DFT results

Crystal; Symmetry; Case; experiment; Functional; V/N [Å³/atom]
VWS2Se2; P-6m2; -; -; HSE06+D3(BJ); 18
wurtzite CdS; P63mc; +1.5% biaxial strain in the (0001) plane; unstrained CdS (P63mc): volume 25.12 Å³/atom (diffraction); PET-MAD-S 1.6+D3(BJ) (machine-learned potential); 25
Sr2MgAs2; Cmc21; -; -; PBEsol; 28
PbSnMg2S2Se2; Cm; -2% uniaxial strain along [001]; -; r2SCAN; 23
In2Mg6N; Fm-3m; -; -; PET-OMAD-S (machine-learned potential); 19
TiZr3O; Pm-3m; -; -; SevenNet-l3i5 (machine-learned potential); 18
Li2GeS3; Imm2; -; -; BLYP; 22
Sr6AsN; C2/m; -; -; LDA; 35